DFT results

crystal, symmetry, case, functional, formation energy [eV per atom], experiment
Ti2H3 (titanium hydride), "Pn-3m, no. 224", -, DFT-PBE, -0.43, "TiH1.5 (alloy, Fm-3m): formation enthalpy -98.39 kJ/mol, or -0.4079 eV/atom (reaction calorimetry with H2 gas at 323 K)"
TiCrAs (titanium chromium arsenide), "P-62m, no. 189", -, DFT-r2SCAN, -0.62, -
As2S3 (arsenic trisulfide), "P6_3cm, no. 185", -, r²SCAN+rVV10, -0.15, "As2S3 (P21/c): formation enthalpy -92 kJ/mol (with the value derived for the crystal, at 298 K, by fluorine combustion calorimetry)"
Ti5Sb2S3, "R-3m, no. 166", -, DFT-PBE, -0.99, -
LaRuI (lanthanum ruthenium iodide), "P-3m1, no. 164", -, vdW-DF-cx, -0.74, -
LiMgCrF6 (lithium magnesium chromium fluoride), "P4_2nm, no. 102", -, r²SCAN+U, -3.37, -
Mn3Al8O18 (manganese aluminum oxide), "P2/c, no. 13", -, r²SCAN+U, -2.88, -
NSF, "P1, no. 1", -, r²SCAN+D4, -0.49, -
LiTaS3, C2/m, -, DFT-r2SCAN, -1.17, -
RbBe2CN3, Amm2, -, r²SCAN+rVV10, -0.83, -
TlAgS (thallium silver sulfide), "Pnma, no. 62", -, optB86b-vdW, -0.22, "formation enthalpy -72.91 kJ/mol (298 K, EMF)"
Mg-Pt-Bi compound MgPt2Bi, "Fm-3m, no. 225", -, DFT-r2SCAN, -0.38, -
CaNi4Sn2, I4/mcm, -, DFT-r2SCAN, -0.32, -
Sc2NiC2 (scandium nickel carbide), "Cmcm, no. 63", -, DFT-r2SCAN, -0.48, -
(H3O)H2SO4(HSO4)·H2O, P1, no spin, DFT-r2SCAN, -1.16, -
Mn-Ni-Ga compound MnNiGa3, "P3m1, no. 156", -, DFT-r2SCAN, -0.26, -
NbMn2B4 (niobium manganese boride), "Immm, no. 71", -, DFT-r2SCAN, -0.60, -
K2Li2TiS4 (potassium lithium titanium sulfide), "Ibam, no. 72", -, HSEsol, -1.51, -
PbYCl5 (lead yttrium chloride), "P2_1/c, no. 14", -, r²SCAN+rVV10, -2.17, -
Cr4NiSb5, C2, -, DFT-r2SCAN, -0.09, -
CaFe2S4 (calcium iron sulfide), "P2_1/c, no. 14", -, DFT-r2SCAN, -1.05, -
Li5V2Mo3O10 (lithium vanadium molybdenum oxide), "P-1, no. 2", -, r²SCAN+U+rVV10, -2.23, -
Be2CoO3 (beryllium cobalt oxide), "Cmc2_1, no. 36", -, DFT-r2SCAN, -2.32, -
Lu7P3S6, P-31m, -, DFT-r2SCAN, -2.11, -